Calculated properties

| Compound | Space group | Theory | Remark | Result | lab value |
|---|---|---|---|---|---|
| Hf2RhGa3 | Cm | r2SCAN | - | Hf 5d PDOS per atom integrated over occupied states 3.0; centre of gravity of the occupied Hf 5d states with respect to the Fermi energy -2.43 eV; Rh 4d PDOS per atom integrated over occupied states 8.3; centre of gravity of the occupied Rh 4d states with respect to the Fermi energy -2.86 eV; Ga 4s PDOS per atom integrated over occupied states 1.0; centre of gravity of the occupied Ga 4s states with respect to the Fermi energy -7.29 eV | - |
| TmCo2B2C | I4/mmm | r2SCAN | - | B–C nearest-neighbor distance 1.50 angstrom; Co–B nearest-neighbor distance 2.07 angstrom; Tm–C nearest-neighbor distance 2.43 angstrom | - |
| NiPt3Al4 | R3 | r2SCAN | - | ħω_p 2.59 eV; rms band velocity at the Fermi level 4.60 ×10⁵ m/s; product of electrical resistivity ρ and carrier mean free path λ 36.3 ×10⁻¹⁶ Ω m²; plasma frequency along the direction where it is lowest 2.54 eV; max. plasma freq. 2.62 eV; ρ0λ along the best axis 35.6 ×10⁻¹⁶ Ω m² | - |
| Mn2Pt5Al | Pbam | r2SCAN | - | maximum local spin magnetic moment μ_spin within a sphere 4.07 Bohr magnetons; energy difference E_non-AM − EAM between the most stable non-altermagnetic and altermagnetic orders -19 meV per magnetic atom | - |
| Sr2Cu2Zn15 | R-3m | r2SCAN | - | L* (CIELAB colour) 86; colour parameter a* -1; yellowness (b*) 0.00; C* value in CIELAB color space 1 | - |
| CaCo4O8 | C2/m | r2SCAN+U | - | bandgap pressure coefficient αP -3.5 meV/GPa; calculated slope of Eg versus the natural logarithm of volume 0.69 eV; calculated volume deformation potential of the minimum direct band gap 0.64 eV; slope of ln(magnetic moment) vs. ln(volume) 1.50; hydrostatic bulk modulus 196 GPa | - |
| Ac2ZnMnO6 | C2/m | r2SCAN+U | - | formation energy relative to the convex hull 0.0 meV atom⁻¹; mass density 9.03 g/cc; E_form (SOC) -2.909 eV per atom | - |
| Rb3SmEr2S6 | C2/m | r2SCAN+rVV10 | - | Er–S nearest-neighbor distance 2.74 angstrom; Sm–S nearest-neighbor distance 2.81 angstrom; Rb–S nearest-neighbor distance 3.26 angstrom | - |
| LaY4Rh5 | P4/mmm | r2SCAN | - | La 5d PDOS per atom integrated over occupied states 2.2; centre of gravity of the occupied La 5d states with respect to the Fermi energy -2.44 eV; La 4f PDOS per atom integrated over occupied states 0.2; centre of gravity of the occupied La 4f states with respect to the Fermi energy -1.88 eV; Y 4d PDOS per atom integrated over occupied states 2.0; centre of gravity of the occupied Y 4d states with respect to the Fermi energy -2.49 eV | - |
| La2CuSn3 | Fmmm | r2SCAN | - | volume-normalized absorption cross section of a small nanosphere in water (400–700 nm) 15 μm²/μm³; volume-normalized absorption cross section of a small nanosphere in water (700–1350 nm) 4.5 μm²/μm³ | - |
| La3GaSi2 | Pnma | r2SCAN | - | product of resistivity and electron mean free path along the least favourable axis 106 ×10⁻¹⁶ Ω m² | - |
| CaMn2HfO6 | R3 | r2SCAN+U | - | magnetization 0.80 T | - |
| layered Li2MnO3 | - | HSE06 | - | largest sphere-integrated Mn moment magnitude 2.63 Bohr magnetons | ordered moment 2.29 μB (for Mn, roughly, at 10 K, by neutron diffraction, on a single crystal) |
| La3Pt4As2 | C2/m | r2SCAN | metallic, and in good metals electrons carry most of the heat | B/G 3.07; longitudinal wave speed cL 3.85 km/s; shear sound velocity 1.83 km/s; Debye velocity 2.06 km/s; T_Debye 217 K; minimum lattice thermal conductivity 0.52 W/m-K | - |
| Mn2B2C10O11Br2 | C2/c | r2SCAN+rVV10 | - | net spin moment 0.0 Bohr magnetons per atom | - |
| Mn7CrO16 | P2/m | r2SCAN+U | - | effective valence band density of states (300 K) 3.4e+20 cm^-3; energy separation to the next valence band of the same spin 0.00 eV; separation of the valence-band edges of the two spin channels 0.68 eV | - |
| C10H12AgN5O3 | C2/c | r2SCAN+rVV10 shifted to the HSE06 gap | - | absorption threshold for vertical transitions at α = 1 μm⁻¹ 3.97 eV; calculated absorption threshold measured from the band-gap energy 0.00 eV; absorption threshold for vertical transitions at α = 10 μm⁻¹ 4.01 eV; α_dir(589 nm) 0.00 per μm; theoretical maximum power conversion efficiency of a 0.5 μm thick solar cell from direct absorption 0.0 % | - |
| NaNiPaSe3 | Cmcm | r2SCAN shifted to the HSE06 gap | - | n (E ∥ a, λ = 589 nm) 3.71; refractive index along the b axis at 589 nm 2.87; refractive index at 589 nm for light polarized along c 4.27 | - |
| Ga5Al2 | C2/c | r2SCAN | - | Ga 4s PDOS per atom integrated over occupied states 1.2; centre of gravity of the occupied Ga 4s states with respect to the Fermi energy -5.78 eV; Ga 4p PDOS per atom integrated over occupied states 1.9; centre of gravity of the occupied Ga 4p states with respect to the Fermi energy -4.09 eV; Al 3p PDOS per atom integrated over occupied states 1.9; centre of gravity of the occupied Al 3p states with respect to the Fermi energy -4.47 eV | - |
| Sc2In3Ga3 | Pmmm | r2SCAN | - | Sc-3d N(EF) per eV per Sc atom 0.63; In-5s N(EF) per eV per In atom 0.079; In-5p N(EF) per eV per In atom 0.23; Ga-4s N(EF) per eV per Ga atom 0.12; Ga-4p N(EF) per eV per Ga atom 0.23 | - |
| Fe2Pd4Au3 | C2/m | r2SCAN with spin–orbit coupling | - | magnetocrystalline anisotropy K 1.10 MJ/m³; magnetic anisotropy energy (MAE) 0.47 meV per magnetic atom; magnetic anisotropy field HK 4.3 T; κ (magnetic hardness) 1.85; theoretical limit of the magnetic energy product (BH)_max 81 kJ/m³; total spin magnetisation (μ₀M_spin) 0.64 T | - |
| Sr2CdUO6 | P2_1/c | r2SCAN | - | principal EFG component Vzz at the U site 8.31 ×10²¹ V/m²; U quadrupolar asymmetry parameter ηQ 0.20 | - |
| La2RuIr3P4 | P-4m2 | r2SCAN | - | shear modulus 93.5 GPa; Young modulus 239 GPa; ν 0.28; mass density 10.5 g/cc; hydrostatic bulk modulus 180 GPa; universal elastic anisotropy (AU) 0.02 | - |
| Zn2Co3O8 | P-1 | r2SCAN+U | - | Co–O nearest-neighbor distance 1.78 angstrom; Zn–O nearest-neighbor distance 1.93 angstrom | - |